Simulation summary

1. CIN [Pmmn]: r²SCAN+D3(BJ)-ATM calculated smallest valence-to-conduction band gap at the same k-point 4.353 eV
2. alpha-bismuth(III) selenide, -1% axial strain in the [11-20] direction: HSE06+D3 calculated smallest valence-to-conduction band gap at the same k-point 0.934 eV, E_strained − E_unstrained 0.630 meV per atom, tension-positive uniaxial stress -0.681 GPa; vs experiment: unstrained Bi2Se3 (trigonal layered, R-3m): band gap 0.2 eV (optical measurement)
3. TiFe4Ir [F-43m]: PBEsol cell parameter a 6.579 Å, density ρ 10.81 g/cm^3, mean nearest-neighbor separation 2.456 Å, shortest bond length from Ir to its first coordination sphere 2.728 Å, maximum first-shell bond length around iridium 2.849 Å
4. FeCdGa5 [Ama2]: PBEsol+DMFT long-time d-shell moment in the paramagnet (maximum over sites) 0.315 Bohr magnetons, largest equal-time local magnetic moment of any d shell 1.756 Bohr magnetons, quasi-particle mass in units of the bare band mass 1.264
5. thortveitite-type lutetium pyrosilicate: PET-OMAD-S (machine-learned potential) volume per atom 12.7 Å^3/atom; vs experiment: volume 12.51 Å³/atom (293 K, diffraction)
6. Cs6TeSO8F2 [F-43m], biaxially strained by +1.5% in the (111) plane: PBEsol E_strained − E_unstrained 0.930 meV per atom, direction-averaged in-plane stress σip (positive for tension) 0.613 GPa
7. C26H26Br2N2Te3 [P-1]: OFR2 (remark: doubtful: it includes the strain energy of another functional's geometry) formation energy 0.03 eV/atom
8. SrIr2P2 [I4/mmm], +1.5% uniaxial strain along [110]: HSE06 volume per atom 18.6 Å^3/atom